{"formula": "zinc-blende beryllium telluride", "measured": "BeTe (F-43m): highest zone-centre phonon = 461 cm⁻¹ (film, Raman scattering)", "xc": "GFN1-xTB (tight binding)", "remark": "without LO-TO splitting", "top zone-centre optical mode [cm⁻¹]": 629}
{"formula": "vanadium silicide (VSi)", "sg": "Fm3̄m", "xc": "r2SCAN meta-GGA", "density of electronic states g(E) within roughly 0.2 eV on either side of the Fermi level [states/eV per atom]": 0.914, "average v_F [10⁵ m/s]": 3.967, "G_VRH [GPa]": 26.53, "E_Hill [GPa]": 75.03, "elastic stiffness constant C11 [GPa]": 315.9, "elastic stiffness constant C12 [GPa]": 60.69}
{"formula": "ordered GaTe₀.₅Se₀.₅", "case": "freestanding sheet, ε_xx = +4.5%, other strain components zero, x ∥ shortest lattice vector", "xc": "HSE06 hybrid DFT", "remark": "doubtful", "electron affinity χ [eV]": 4.42}
{"formula": "La4Y2O9", "sg": "R3", "case": "-0.5% biaxial strain in the (0001) plane", "xc": "DFT (PBEsol)", "relative change in the (0001) interplanar spacing [%]": 0.610}
{"formula": "sodium germanide (NaGe₅)", "sg": "P4̄2₁m", "case": "+2% strain along [110], no Poisson relaxation", "xc": "MACE-MPA-0 (machine-learned potential)", "energy difference ΔE with respect to the unstrained lattice [meV per atom]": 2.648, "uniaxial stress (+ tensile, − compressive) [GPa]": 1.912}
{"formula": "ordered Mo₀.₇₅W₀.₂₅Se₂", "sg": "Pmm2", "case": "(010) in-plane biaxial strain of -0.75%", "xc": "GFN1-xTB (tight binding)", "direction-averaged hole mass m_h (harmonic mean) [m_0]": 1.034, "energy difference ΔE with respect to the unstrained lattice [meV per atom]": 1.179, "mean in-plane stress σ_∥ (positive = tensile) [GPa]": -1.277}
{"formula": "Sn₂Ge₂P₂IBr", "case": "freestanding sheet, ε_biax = +1.5% in plane", "xc": "DFT (PBEsol)", "energy difference ΔE with respect to the unstrained lattice [meV per atom]": 2.145, "average in-plane stress σ_2D (+ tensile, − compressive) [N/m]": 1.149}
{"formula": "SnSi2O6", "sg": "C2", "xc": "DFT (PBEsol)", "ε_s": 5.8}